Computed values

At the HSE06@PBE level, indium monotelluride [#160] shows a computed minimum direct band gap of 0.848 eV. In experiments on InTe (tetragonal TlSe-type, I4/mcm), the band gap is 0.4 eV (77 K, scanning tunnelling spectroscopy).

According to PET-OMat-S (machine-learned potential), IrPdCo2Ge4 [#6] has an E_form of -0.27 eV atom⁻¹.

According to HSE06@PBE, cadmium metastannate [#155] has a computed minimum direct band gap of 1.938 eV. Measurements on CdSnO3 (Pnma) find a band gap of 3.0 eV (powder).

According to DFT (LDA), MnCoPt [#107] (cell parameters taken from MnCoNi) has a net spin moment of 0.00 μB per atom.

According to MACE-MPA-0 (machine-learned potential), MoNi [#123] (remark: without LO-TO splitting) has a maximum zone-center phonon frequency (no LO-TO splitting) of 239 cm⁻¹.

According to MACE-MPA-0 (machine-learned potential), VTiSi2 [#11] has a bulk modulus of 149 GPa.

At the DFT (r2SCAN) level, Sn2GeSi [Pm] (-3% uniaxial strain along [001]) shows an E_strain of 9.356 meV/atom and a σ_uniaxial (tensile > 0) of -3.572 GPa.

According to GFN1-xTB (tight binding), Mo3VS8 [#25] (remark: doubtful: it relaxed to a cell whose proportions differ from the given one's by over 8%) has a lowest optical phonon frequency at Γ (imaginary shown as negative) of 15.84 cm⁻¹.

According to DFT-PBEsol, corundum-type titanium(III) oxide ((0001) biaxial strain, ε∥ = +3%, ε⊥ = 0) has an E_strain of 27.11 meV/atom and an average in-plane normal stress (+ tensile, − compressive) of 13.81 GPa.

At the DFT-PBEsol level, RuIr [P4/mmm] shows a density of states N(E) averaged over approximately EF ± 0.2 eV of 0.899 states/eV per atom, an average vF of 6.936 10⁵ m/s, a free-carrier plasma energy averaged over all directions of 10.02 eV, an ωp (basal plane) of 10.07 eV, an ωp ∥ c of 9.911 eV and a ⟨ρλ⟩ (orientational average) of 3.921 10⁻¹⁶ Ω m².

At the DFT-PBEsol level, Mg3NH3 [Pm-3m] shows an average volume per atom of 10.5 Å³ per atom.

According to DFT-PBEsol, Li2TiWO6 [R3] (at 6 GPa) has an average volume per atom of 9.9 Å³ per atom.